Computed values

| formula | symmetry | system | method | remark | result | observed |
|---|---|---|---|---|---|---|
| Mo2S5SeTi | - | free-standing 2D crystal | r2SCAN | - | lattice parameter a 3.251 Å; lattice parameter b 16.99 Å; thickness excluding van der Waals radii 3.268 Å | - |
| C2V3 | No. 63 | - | r2SCAN | - | lattice parameter a 2.921 Å; lattice parameter b 9.379 Å; lattice parameter c 7.082 Å | - |
| TiNbSi4 | C2/m | - | r2SCAN | - | lattice parameter a 13.79 Å; lattice parameter b 3.531 Å; lattice parameter c 7.180 Å | - |
| AgZr2 | No. 139 | substitutional In impurity at the Ag site, 20% In-doped | PBEsol | - | lattice parameter a 3.087 Å; lattice parameter c 12.95 Å; doped-site bond distance d_avg, averaged over the 12 nearest neighbours 3.061 Å; change in average atomic volume 0.350 % | - |
| Ni2PtZn3Zr3 | No. 189 | - | r2SCAN | - | lattice parameter a 6.956 Å; lattice parameter c 3.461 Å; crystal density 8.959 g cm⁻³; mean distance to the closest neighbouring atom 2.614 Å; shortest interatomic distance 2.551 Å | - |
| Al3CoPd2 | No. 123 | - | PBEsol | - | lattice parameter a 2.903 Å; lattice parameter c 9.371 Å; crystal density 7.415 g cm⁻³; mean distance to the closest neighbouring atom 2.553 Å; shortest interatomic distance 2.472 Å | - |
| wurtzite BP | P63mc | - | r2SCAN | - | lattice parameter a 3.191 Å; lattice parameter c 5.296 Å | - |
| Ca3LaPd4 | P4/mmm | Mg substituting for Ca (next to 6 Ca and 8 Pd), 1 in 12 | r2SCAN | - | lattice parameter a 3.544 Å; lattice parameter c 14.04 Å; doped-site bond distance d_avg, averaged over the 14 nearest neighbours 3.119 Å; change in average atomic volume -1.566 % | - |
| GeTi2 | No. 194 | - | r2SCAN | - | lattice parameter a 4.492 Å; lattice parameter c 5.345 Å; crystal density 5.987 g cm⁻³; mean distance to the closest neighbouring atom 2.620 Å; shortest interatomic distance 2.593 Å | - |
| TaIr5 | Cmmm | - | r2SCAN | - | lattice parameter a 3.883 Å; lattice parameter b 11.64 Å; lattice parameter c 3.891 Å; crystal density 21.56 g cm⁻³; mean distance to the closest neighbouring atom 2.710 Å; shortest interatomic distance 2.708 Å | - |
| Co3PdTi4 | No. 12 | - | PBEsol | - | lattice parameter a 7.318 Å; lattice parameter b 4.237 Å; lattice parameter c 7.312 Å; crystal density 7.367 g cm⁻³; mean distance to the closest neighbouring atom 2.499 Å; avg. distance from Pd to its 14 NNs 2.795 Å | - |
| MoInO4 | P21/c | N substituting for O (site 1 of 4), 1 in 32 | HSE06 | - | lattice parameter a 7.526 Å; lattice parameter b 5.211 Å; lattice parameter c 7.473 Å; doped-site bond distance d_avg, averaged over the 3 nearest neighbours 2.036 Å; change in average atomic volume 0.362 % | - |
| Br2I2OW | No. 12 | substitutional Te impurity at the Br site, sublattice concentration 1/10 | r2SCAN+rVV10 | - | lattice parameter a 13.28 Å; lattice parameter b 3.765 Å; lattice parameter c 9.124 Å; average nearest-neighbor distance at the doped site 2.545 Å; change in average atomic volume 0.388 % | - |
| scandium orthoaluminate | No. 221 | - | r2SCAN | - | lattice parameter a 3.610 Å; crystal density 4.231 g cm⁻³; mean distance to the closest neighbouring atom 1.955 Å; avg. distance from Sc to its 12 NNs 2.553 Å | ScAlO3 (perovskite, Pnma): density 4.28 g/cm³ |
| Ba2LaTaO6 | R-3 | Mn substituting for Ta, 1 in 4 | r2SCAN | - | lattice parameter a 6.104 Å; lattice parameter c 14.82 Å; doped-site bond distance d_avg, averaged over the 6 nearest neighbours 1.924 Å; change in average atomic volume -1.588 % | - |
| Sb4Sn3 | No. 215 | - | r2SCAN | - | lattice parameter a 6.263 Å | - |
| rocksalt burnt lime | No. 225 | substitutional Br impurity at the O site, sublattice concentration 1/16 | r2SCAN | - | lattice parameter a 4.871 Å; doped-site bond distance d_avg, averaged over the 6 nearest neighbours 2.662 Å; change in average atomic volume 4.872 % | - |
| A15 AuV3 | - | substitutional Y impurity at the Au site, sublattice concentration 1/8 | r2SCAN | - | lattice parameter a 4.872 Å; doped-site bond distance d_avg, averaged over the 12 nearest neighbours 2.819 Å; change in average atomic volume 1.973 % | - |
| Sc3GeN2 | P63/mmc | O substituting for N, 1 in 12 | r2SCAN | - | lattice parameter a 3.224 Å; lattice parameter c 18.61 Å; doped-site bond distance d_avg, averaged over the 6 nearest neighbours 2.277 Å; change in average atomic volume -0.183 % | - |
| RuSn2Y | No. 63 | - | r2SCAN | - | lattice parameter a 4.338 Å; lattice parameter b 10.72 Å; lattice parameter c 7.455 Å; crystal density 8.187 g cm⁻³; mean distance to the closest neighbouring atom 2.796 Å; shortest interatomic distance 2.723 Å | - |
| BeS2Zn | No. 33 | - | r2SCAN | - | lattice parameter a 6.238 Å; lattice parameter b 7.251 Å; lattice parameter c 5.950 Å | - |
| hexagonal niobium diboride | - | substitutional Ba impurity at the Nb site, sublattice concentration 1/8 | r2SCAN | - | lattice parameter a 3.122 Å; lattice parameter c 3.541 Å; doped-site bond distance d_avg, averaged over the 12 nearest neighbours 2.640 Å; change in average atomic volume 7.923 % | - |
| C2CuK | No. 131 | - | r2SCAN | - | lattice parameter a 4.887 Å; lattice parameter c 7.544 Å | a = 4.908 Å (X-ray powder diffraction) |
| Te4TiZr | No. 10 | substitutional Ni impurity at the Ti site, sublattice concentration 1/4 | r2SCAN+rVV10 | - | lattice parameter a 6.609 Å; lattice parameter b 3.894 Å; lattice parameter c 6.735 Å; doped-site bond distance d_avg, averaged over the 6 nearest neighbours 2.667 Å; change in average atomic volume -0.651 % | - |
| SrMgNiGa | R3m | Zr substituting for Sr, 1 in 8 | r2SCAN | - | lattice parameter a 4.194 Å; lattice parameter c 18.01 Å; doped-site bond distance d_avg, averaged over the 11 nearest neighbours 3.173 Å; change in average atomic volume -1.763 % | - |
| PdSr | No. 11 | - | r2SCAN | - | lattice parameter a 4.258 Å; lattice parameter b 4.516 Å; lattice parameter c 6.060 Å; crystal density 5.908 g cm⁻³; mean distance to the closest neighbouring atom 2.980 Å; avg. distance from Sr to its 7 NNs 3.211 Å | - |
| Cd2MnSbO6 | C2/m | Cu substituting for Cd, 1 in 8 | r2SCAN | not the ground state; doubtful | lattice parameter a 9.524 Å; lattice parameter b 5.418 Å; lattice parameter c 5.279 Å; doped-site bond distance d_avg, averaged over the 5 nearest neighbours 2.106 Å; change in average atomic volume -0.852 % | - |
| CdSn3Zn2O6 | Pm | - | HSE06+D3 | - | lattice parameter a 6.584 Å; lattice parameter b 3.360 Å; lattice parameter c 9.511 Å | - |
| CdO6Sn5 | No. 1 | substitutional Pb impurity at the Sn site (site 3 of 5), sublattice concentration 1/15 | r2SCAN+D3(BJ) | - | lattice parameter a 5.407 Å; lattice parameter b 5.835 Å; lattice parameter c 7.677 Å; doped-site bond distance d_avg, averaged over the 4 nearest neighbours 2.365 Å; change in average atomic volume 1.215 % | - |
| As2CaCu2Sr | No. 164 | - | r2SCAN | - | lattice parameter a 4.202 Å; lattice parameter c 8.248 Å | - |
| Cd7HgS7Se | No. 8 | substitutional Al impurity at the Cd site (site 4 of 5), sublattice concentration 1/14 | r2SCAN | - | lattice parameter a 13.60 Å; lattice parameter b 8.345 Å; lattice parameter c 9.945 Å; doped-site bond distance d_avg, averaged over the 4 nearest neighbours 2.304 Å; change in average atomic volume -0.526 % | - |
| OSc6Sn2 | No. 164 | - | r2SCAN | - | lattice parameter a 6.323 Å; lattice parameter c 5.151 Å | - |